First-principles data

- Zr2N (P-31m): r²SCAN+D3(BJ) mean atomic volume 15.8 A^3/atom
- Zn3Sn2S3Se2 (R3m), under 2 GPa: PET-OMAD-S (machine-learned potential) mean atomic volume 19.2 A^3/atom
- NaIn3P2Te2 (P-4m2): PBEsol+D3(BJ) mean atomic volume 29.6 A^3/atom
- delafossite AgAlO2 (R-3m): vdW-DF mean atomic volume 11.9 A^3/atom; vs measured: AgAlO2 (P63/mmc): volume = 11.09 Å³/atom (diffraction)
- LiFeO6Cl (P312): LDA+U mean atomic volume 9.2 A^3/atom
- Cu7Sn (Fm-3m): HSE06 mean atomic volume 13.3 A^3/atom
- Ir6Cd3Al2Ga (Cmmm): PET-OMat-S (machine-learned potential) mean atomic volume 15.5 A^3/atom
- Ti2TaW5 (C2/m), +3% (001) biaxial strain: EAM (force field) mean atomic volume 17.1 A^3/atom
- CsNa2Bi (R-3m): MS-PBEl mean atomic volume 43.8 A^3/atom
- CdSiN2 (I-42d): HSE06 mean atomic volume 11.7 A^3/atom
- ScHfZr3 (Cm): PBEsol mean atomic volume 22.1 A^3/atom
- MgCdSn2P2As2 (P1), uniaxially strained by -1.5% along [100]: HSEsol mean atomic volume 25.8 A^3/atom
- SnGe5 (Imm2): HSE06 mean atomic volume 24.8 A^3/atom
- HfMoVN3 (Imm2): r2SCAN mean atomic volume 10.3 A^3/atom
- B2NP (P-4m2), +0.8% biaxial strain in the (001) plane: PET-OMat-S (machine-learned potential) mean atomic volume 8.9 A^3/atom
- Pt2Au (Immm): rSCAN mean atomic volume 16.0 A^3/atom
- ZnS (P3m1), -1% biaxial strain in the (10-10) plane: r2SCAN mean atomic volume 19.3 A^3/atom; vs measured: unstrained ZnS (4-layer polytype, P63mc): volume = 19.81 Å³/atom (diffraction)
- Ti3Se (Cmcm): PBEsol mean atomic volume 15.8 A^3/atom
- ZrReSe3Te (P3m1), under 4 GPa: optB88-vdW mean atomic volume 23.0 A^3/atom
- Ti2ZnGa3 (R-3m): PET-MAD-S 1.6 (machine-learned potential) mean atomic volume 15.1 A^3/atom
- NaAu2AlF6 (R-3): MS-B86bl mean atomic volume 14.0 A^3/atom
- Bi2Ir (Fm-3m): PBEsol mean atomic volume 24.6 A^3/atom
- MgZr3O (Pm-3m): MACE-MPA-0 (machine-learned potential) mean atomic volume 18.5 A^3/atom
- NbVW2 (Fm-3m): PBEsol mean atomic volume 15.3 A^3/atom